{"compound": "ordered HfS0.5Te1.5", "space_group": "No. 12", "system": "two-dimensional structure, 3 ML", "method": "HSE12", "remark": "doubtful", "theoretical band gap [eV]": 0.32}
{"compound": "Ag3Au3Mg2(010) slab", "space_group": "No. 71", "system": "9.6 Å slab", "method": "HSE06", "theoretical band gap [eV]": 0.00}
{"compound": "Ca3La4", "space_group": "I4/mmm", "system": "(101) surface, 11.1 Å film", "method": "BLYP", "theoretical band gap [eV]": 0.00}
{"compound": "ZrSnGeSiO8", "space_group": "Pm", "method": "GW (G0W0 from HSE06)", "theoretical band gap [eV]": 4.09}
{"compound": "rock-salt gallium telluride(001) slab", "space_group": "No. 225", "system": "17.4 Å slab", "method": "r²SCAN", "theoretical band gap [eV]": 0.00, "observed": "bulk GaTe (layered, C2/m): band gap 1.8 eV (0 K)"}
{"compound": "ordered FrBr0.4I0.6(110) slab", "space_group": "No. 12", "system": "5.1 Å slab", "method": "HSE06", "theoretical band gap [eV]": 4.17}
{"compound": "Ga2Co2Y", "space_group": "No. 139", "method": "HSEsol", "theoretical band gap [eV]": 0.00}
{"compound": "CaS2O6", "space_group": "R3", "method": "rVV10", "theoretical band gap [eV]": 5.07}
{"compound": "GaAuCa(001) slab", "space_group": "No. 12", "system": "10.7 Å slab", "method": "HSE06", "theoretical band gap [eV]": 0.00}
{"compound": "TiNbCN", "space_group": "C2/m", "method": "HSE06", "theoretical band gap [eV]": 0.00}
{"compound": "AgAuMgBa(11-20) slab", "space_group": "No. 160", "system": "9.5 Å slab", "method": "optB86b-vdW", "theoretical band gap [eV]": 0.00}
{"compound": "W5Ta4Ti", "space_group": "No. 123", "method": "SG4", "theoretical band gap [eV]": 0.00}
{"compound": "SnI2 (tin(II) iodide)", "space_group": "No. 12", "system": "two-dimensional structure, 2 ML", "method": "r2SCAN+rVV10", "theoretical band gap [eV]": 2.24, "observed": "SnI2 (C2/m): optical gap 2.57 eV (the direct exciton band, at 13 K, by polarised reflectivity, on a single crystal)"}
{"compound": "HfTe5 (hafnium pentatelluride)", "space_group": "No. 8", "system": "two-dimensional structure, 2 ML", "method": "r2SCAN+rVV10", "theoretical band gap [eV]": 0.51, "observed": "bulk HfTe5 (Cmcm): band gap 0.02 eV (single crystal, Arrhenius fit of resistance)"}
{"compound": "Ga4Cu4Y3", "space_group": "No. 71", "method": "r²SCAN", "theoretical band gap [eV]": 0.00}
{"compound": "ordered Ba0.5Sr0.5F", "space_group": "No. 166", "method": "HISS+SOC", "theoretical band gap [eV]": 0.00}
{"compound": "Ca3Ag2Zn", "space_group": "Cmmm", "system": "(100) surface, 7.7 Å film", "method": "HSE06", "theoretical band gap [eV]": 0.00}
{"compound": "TiNi martensite", "method": "HSE06", "theoretical band gap [eV]": 0.00, "observed": "band gap 0 eV (martensite, metallic, no gap)"}
{"compound": "BiPbCsCl6(11-20) slab", "space_group": "No. 149", "system": "3.7 Å slab", "method": "HSE06", "theoretical band gap [eV]": 3.95}
{"compound": "Hf4GaSnN2", "space_group": "P-6m2", "system": "(11-20) surface, 4.8 Å film", "method": "HSE06", "theoretical band gap [eV]": 0.00}
{"compound": "AgCuNiSn", "space_group": "Ama2", "system": "(010) surface, 13.4 Å film", "method": "TASK", "theoretical band gap [eV]": 0.00}
{"compound": "ordered PbSe0.6Te0.4(010) slab", "space_group": "No. 71", "system": "12.5 Å slab", "method": "HISS+SOC", "theoretical band gap [eV]": 0.71}
{"compound": "Sn4SbP2", "space_group": "R-3m", "system": "(10-11) surface, 7.0 Å film", "method": "optB88-vdW", "theoretical band gap [eV]": 0.00}
{"compound": "Co2IrHf2", "system": "(100) thin film, thickness t ≈ 10 Å (ordered-cell indices), Ni substitution at the outermost Co sites", "method": "r²SCAN", "theoretical band gap [eV]": 0.00}
{"compound": "Sc6IrO12", "space_group": "R-3", "method": "HSE06", "theoretical band gap [eV]": 2.06}
{"compound": "Pd2Sr3Ge4", "system": "(110) thin film, thickness t ≈ 8 Å (ordered-cell indices), Cu substitution at the outermost Pd sites", "method": "optB88-vdW", "theoretical band gap [eV]": 0.00}
{"compound": "NiCo2Ta", "system": "(100) thin film, ca. 9 Å thick", "method": "HISS", "theoretical band gap [eV]": 0.00}
{"compound": "ZnW4Ta5", "system": "(101) thin film, ≈13-Å-thick layer, film plane {510} in the underlying cubic frame", "method": "HISS", "theoretical band gap [eV]": 0.00}
{"compound": "Sn4PtS9Se", "space_group": "Cm", "system": "sheet, 1 layer", "method": "r2SCAN+D3(BJ)+SOC", "theoretical band gap [eV]": 1.85}
{"compound": "BaMg2Ag2Ga2", "space_group": "R-3m", "system": "(10-11) surface, 11.6 Å film", "method": "HISS", "theoretical band gap [eV]": 0.00}
{"compound": "WMn2Si", "space_group": "Fm-3m", "system": "(110) surface, 8.1 Å film", "method": "HISS", "theoretical band gap [eV]": 0.00}
{"compound": "Sn2Ge3SeTe4(11-20) slab", "space_group": "No. 160", "system": "6.5 Å slab", "method": "PBEsol", "remark": "doubtful: the cell's symmetry or starting geometry may have kept it from a lower structure", "theoretical band gap [eV]": 0.34}